Simulation summary

Compound  Space group  Method  Atomic volume [Å3/atom]  measured
MgSc4Al5  P4/mmm  r2SCAN meta-GGA  19.1  -
Co6NiAgCu4  Cm  HSE06 hybrid DFT  12.6  -
LaYTa2O8  C2  HSE06 hybrid DFT  13.0  -
ordered Ba1.5Sr0.5LaO3  C2  r2SCAN meta-GGA  18.9  -
LaYCu2S2Te2  Pc  PET-MAD-S 1.6+D3(BJ) (machine-learned potential)  22.3  -
La2Sb  P4/nmm  MACE-MPA-0 (machine-learned potential)  33.0  La2Sb (I4/mmm): volume 32.32 Å³/atom (diffraction)
Ti2PtNiAl2  P-6m2  r2SCAN+rVV10  14.5  -
Ba3LaIn4  P4/mmm  HSEsol  35.2  -
TaW3Mo  Fmm2  PET-MAD-S 1.6 (machine-learned potential)  16.3  -
Mg2GaBiN4  Pmc21  DFT (PBEsol)  13.5  -
LiZnCdGaSe4  I-4  DFT (PBEsol)  24.1  -
hexagonal Mn3Ge  P63/mmc  r2SCAN meta-GGA  14.1  -
Ba2SnTe3  C2/c  DFT (PBEsol)  39.0  -
In4AlAs3Sb2  Cm  DFT (PBEsol)  29.4  -
YScO3 (yttrium scandate)  Pmn2_1  DFT (PBEsol)  11.4  -
ZnAg  Fd-3m  r2SCAN+SOC  15.7  ZnAg (Pm-3m): volume 15.72 Å³/atom (diffraction)